First-principles data

At the r2SCAN+rVV10 level, zircon-type ScAsO₄ (space group I4₁/amd, #141) shows an E_f of -2.53 eV/atom.
At the the Boltzmann equation for a metal (r2SCAN, scaled by Ziman's formula, with PBEsol's spin-orbit correction) level, Hf₄Al₃ intermetallic (space group P6/mmm, #191) shows a Ziman resistivity ρe-ph at T = 77 K (r²SCAN plus SOC correction, if any) of 3.59 micro-ohm cm.
At the r2SCAN level, the (2 0 3̄) surface plane of yttrium titanium nitride Y₃Ti₂N₄ (space group C2/m, #12) shows a workfunction of 4.17 eV.
According to r2SCAN, Li₄TeO₅ (space group P1̄, #2) has a cell volume per atom of 9.1 A^3/atom. As measured, it has a volume of 9.12 Å³/atom (diffraction).